First-principles data

## Ga₇AlN₂P₆ (#160), substitutional zinc impurity at the gallium site (site 2 of 7), 4.76% Zn
DFT (PBE) results
lattice constant a: 3.713 Å
lattice constant c: 73.65 Å
mean distance from the doped site to its nearest neighbour: 2.032 Å
change in volume per atom: -0.439 %

## Ge₃Si₇ (#160)
DFT (PBE) results
lattice constant a: 3.929 Å
lattice constant c: 48.11 Å

## Pt₅S₅Se₃Te₂ (#8), substitutional bismuth impurity at the platinum site (next to 1 S, 3 Se and 2 Te), 10% Bi
PBE+D3(BJ) results
lattice constant a: 21.73 Å
lattice constant b: 3.717 Å
lattice constant c: 8.475 Å
mean distance from the doped site to its 6 nearest neighbours: 2.848 Å
change in volume per atom: 5.398 %

## TiTaAl₄ (#38), substitutional silicon impurity at the aluminum site (site 4 of 4), 1 in 24
DFT (PBEsol) results
lattice constant a: 3.951 Å
lattice constant b: 3.885 Å
lattice constant c: 12.19 Å
mean distance from the doped site to its 12 nearest neighbours: 2.812 Å
change in volume per atom: -0.475 %

## MoS2, As substituting for S in a sheet, 1 in 24
DFT (r2SCAN) results
lattice constant a: 3.195 Å
height between the outermost atoms: 3.307 Å
mean distance from the doped site to its 3 nearest neighbours: 2.555 Å
change in area per atom: 0.718 %

## Ga3Al2P5 (Cm)
DFT (PBE) results
lattice constant a: 6.745 Å
lattice constant b: 3.895 Å
lattice constant c: 16.04 Å

## BaTaO₃ (#221)
DFT (PBEsol) results
lattice constant a: 4.083 Å
density: 8.937 g/cm³
mean distance to the nearest neighbour: 2.211 Å
mean distance from Ta to its 6 nearest neighbours: 2.041 Å

## Pt₃SeS₅ (#156), substitutional iron impurity at the platinum site (site 2 of 3), 8.33% Fe
rev-vdW-DF2 results
lattice constant a: 3.599 Å
lattice constant c: 14.60 Å
mean distance from the doped site to its 6 nearest neighbours: 2.304 Å
change in volume per atom: -1.896 %

## CuAgAl₂Se₄ (#82)
DFT (PBEsol) results
lattice constant a: 5.716 Å
lattice constant c: 11.10 Å

## BaHf₃O₆ (#160)
DFT (PBE) results
lattice constant a: 12.24 Å
lattice constant c: 3.149 Å
density: 9.365 g/cm³
mean distance to the nearest neighbour: 2.169 Å
mean distance from Ba to its 6 nearest neighbours: 2.695 Å

## SrHfCO (R3m)
DFT (PBE) results
lattice constant a: 3.437 Å
lattice constant c: 17.88 Å
density: 8.008 g/cm³
mean distance to the nearest neighbour: 2.369 Å
shortest distance between two atoms: 2.229 Å

## HfTiSe₄ (#12)
PBE+D3(BJ) results
lattice constant a: 24.68 Å
lattice constant b: 3.602 Å
lattice constant c: 6.235 Å
density: 6.714 g/cm³
mean distance to the nearest neighbour: 2.582 Å
β of the conventional cell: 104.6 °

## BiSbSeTe₂ (#12)
r²SCAN+D3(BJ) results
lattice constant a: 20.55 Å
lattice constant b: 4.246 Å
lattice constant c: 7.372 Å
β of the conventional cell: 96.80 °

## Ge₃Si₃N₈ (#6), substitutional antimony impurity at the germanium site (site 2 of 3), 1 in 6
DFT (PBEsol) results
lattice constant a: 7.825 Å
lattice constant b: 3.035 Å
lattice constant c: 7.979 Å
mean distance from the doped site to its 4 nearest neighbours: 2.030 Å
change in volume per atom: 1.361 %

## magnesium silicon nitride (#166), substitutional gold impurity at the magnesium site, 1 in 7
DFT (r2SCAN) results
lattice constant a: 2.841 Å
lattice constant c: 14.97 Å
mean distance from the doped site to its 6 nearest neighbours: 2.272 Å
change in volume per atom: 4.121 %

## GaInAsSb (R3m), C substituting for As, 1 in 7
DFT (PBE) results
lattice constant a: 4.277 Å
lattice constant c: 21.68 Å
mean distance from the doped site to its 4 nearest neighbours: 2.139 Å
change in volume per atom: -4.864 %

## Na2GeO3 (Cm), Sb substituting for Ge, 1 in 6
DFT (PBEsol) results
lattice constant a: 6.346 Å
lattice constant b: 10.99 Å
lattice constant c: 4.905 Å
mean distance from the doped site to its 4 nearest neighbours: 1.991 Å
change in volume per atom: 2.500 %

## GaSe, sheet
DFT (PBE) results
lattice constant a: 3.819 Å
mean distance to the nearest neighbour: 2.489 Å
height between the outermost atoms: 4.838 Å
mean distance from Ga to its 4 nearest neighbours: 2.495 Å

## Al3As2Sb (P3m1), Te substituting for As (site 1 of 2), 1 in 8
DFT (PBE) results
lattice constant a: 4.225 Å
lattice constant c: 10.25 Å
mean distance from the doped site to its 4 nearest neighbours: 2.759 Å
change in volume per atom: 2.780 %

## Li₂LuCl₅ (#87)
DFT (LDA) results
lattice constant a: 8.073 Å
lattice constant c: 5.250 Å
density: 3.553 g/cm³
mean distance to the nearest neighbour: 2.359 Å
shortest distance between two atoms: 2.285 Å

## stannite Cu2MnSnS4 (I-42m), Br substituting for S, 25% Br
DFT (PBE) results
lattice constant a: 5.773 Å
lattice constant c: 11.05 Å
mean distance from the doped site to its 4 nearest neighbours: 2.808 Å
change in volume per atom: 11.28 %

## Al₄PAs₂Sb (#160), substitutional silicon impurity at the antimony site, 1 in 4
DFT (PBEsol) results
lattice constant a: 4.020 Å
lattice constant c: 40.00 Å
mean distance from the doped site to its 4 nearest neighbours: 2.421 Å
change in volume per atom: -1.878 %

## ScTaC₂ (#166), substitutional niobium impurity at the tantalum site, 1 in 7
DFT (PBEsol) results
lattice constant a: 3.173 Å
lattice constant c: 15.78 Å
mean distance from the doped site to its 6 nearest neighbours: 2.217 Å
change in volume per atom: 0.021 %

## vacancy-ordered double perovskite cesium tin(IV) iodide
DFT (PBEsol) results
lattice constant a: 11.55 Å
density: 4.943 g/cm³
mean distance to the nearest neighbour: 3.142 Å
mean distance from Cs to its 12 nearest neighbours: 4.083 Å
experiment: a = 11.653 Å (powder, diffraction)